DFT results

W2Co21B6 in Fm-3m; r²SCAN; V/N 9.7 A^3/atom; vs experimental value: volume = 9.97 Å³/atom (diffraction)
Mg3NF3 in Pm-3m; r²SCAN; V/N 10.6 A^3/atom; vs experimental value: volume = 10.71 Å³/atom (diffraction)
ErTaO4 in C2/c; r²SCAN; elastic shear modulus 81 GPa; tensile modulus 209 GPa
LiFeMoO4Cl in P21/m; r2SCAN+U; V/N 15.4 A^3/atom; vs experimental value: volume = 15.05 Å³/atom (diffraction)
Ca3Ni7C2 in R-3m; r²SCAN; magnetic moment per atom 0.00 μB/atom
delta-Ni3Sb; r²SCAN; V/N 12.5 A^3/atom; vs experimental value: volume = 13.02 Å³/atom (diffraction)
cubic Laves phase LaPt2; r²SCAN; magnetic moment per atom 0.00 μB/atom
CdCN2 in R-3m, (01-12) surface; r²SCAN; E_surf 0.41 J/m2
rock-salt MnO in Fm-3m, start: r²SCAN; spin-polarised G0W0@r2SCAN (with PBEsol+U's spin-orbit coupling added); fundamental gap from one-shot GW on top of r2SCAN with SOC included 2.84 eV; CBM spin splitting (G0W0+SOC, r²SCAN starting point) 0.00 eV; r2SCAN+G0W0+SOC separation between the conduction band edge and the lowest unoccupied d state 1.77 eV
Sc6As5Te in C2/m; r²SCAN; magnetic moment per atom 0.00 μB/atom
ScV2O6 in Cm; DFT (HSE06); bandgap of the HSE06 calculation used as input to G0W0 1.99 eV
Sc2Se2S in C2/m; r2SCAN+rVV10; magnetic moment per atom 0.00 μB/atom
ZnInAsSe in P-4m2; r2SCAN+rVV10; V/N 25.5 A^3/atom
Na2MnTiS4 in P2/m, element: Mn; r2SCAN+U+V (U and V by linear response); largest atomic magnetic moment from r²SCAN+U+V 4.51 μ_B
V3Co3Ga2 in Pn-3m; PBEsol; magnetic moment per atom 0.20 μB/atom
Ta4BeB3(110) surface in Pmm2; r²SCAN; E_surf 3.50 J/m2